DFT results

[TASK] ScVAs2Br2 in #6: calculated bandgap energy = 0.89 eV
[DFT (PBE)] WVO4 in #65 (remark: not the ground state): DOS near E_F (about ±0.2 eV) = 0.418 states/eV per atom, spin polarisation near the Fermi level = 43.81 %, maximum local spin moment = 1.756 μB
[rVV10] hexagonal BN, -2.4% biaxial strain in the (0001) plane: (0001) out-of-plane strain = -0.411 %
[HSE06@PBE] ZrO2 in Pca21, -1% biaxial strain in the (001) plane: calculated min. direct gap = 5.972 eV; vs measured: unstrained ZrO2 (monoclinic, P21/c): smallest direct gap = 5.3 eV (electron energy loss spectroscopy)
[DFT (PBEsol)] YAlAs2 in #123: ΔH_f = -0.73 eV/atom
[LDA (VWN)] Mo2S2SeTe in P3m1, -3% biaxial strain in the (0001) plane, other dimensions held: calculated bandgap energy = 0.33 eV
[PET-OMAD-S (machine-learned potential)] Hf3NbO8 in #25, -2.25% uniaxial strain along [001]: strain energy per atom = 5.545 meV/atom, uniaxial stress σ (positive in tension) = -7.715 GPa
[r2SCAN meta-GGA] GeSiO4 in #82, +1.2% biaxial strain in the (110) plane (remark: doubtful): orientationally averaged effective hole mass (harmonic average) = 4.938 mₑ
[SCC-DFTB (tight binding)] hcp Ag in P63/mmc, +2.4% biaxial strain in the (10-10) plane: wavenumber of the lowest-lying optical phonon at the Brillouin zone centre (negative if imaginary) = 36.16 cm⁻¹
[DFT (PBEsol)] TaNbBi2 in #44 (remark: doubtful): G_VRH = 45.22 GPa, Young's modulus (Voigt–Reuss–Hill average) = 121.0 GPa, isotropic Poisson ratio (VRH) = 0.339, longitudinal acoustic velocity (polycrystalline average) = 3.797 km s⁻¹, v_t (polycrystal) = 1.876 km s⁻¹, Debye temperature derived from elastic moduli = 222.6 K
[GFN1-xTB (tight binding)] wurtzite SiC, started as wurtzite: calculated min. direct gap = 4.221 eV; vs measured: SiC (cubic, F-43m): smallest direct gap = 6.0 eV (300 K)
[r2SCAN meta-GGA] SnCdO2 in #99: calculated bandgap energy = 0.00 eV
[MACE-MPA-0 (machine-learned potential)] GaAl3As4 in #25 (remark: doubtful: it relaxed to a cell whose proportions differ from the given one's by over 8%): ΔH_f = -0.21 eV/atom
[MACE-MPA-0 (machine-learned potential)] BPO4 in #1: ΔH_f = -2.36 eV/atom
[DFT-LDA] Mo2SSe3 in #156, +2.4% uniaxial strain along [0001]: volume per atom = 19.4 Å^3/atom
[GW (G0W0@PBE)] GeHfO4 in #65: calculated bandgap energy = 3.37 eV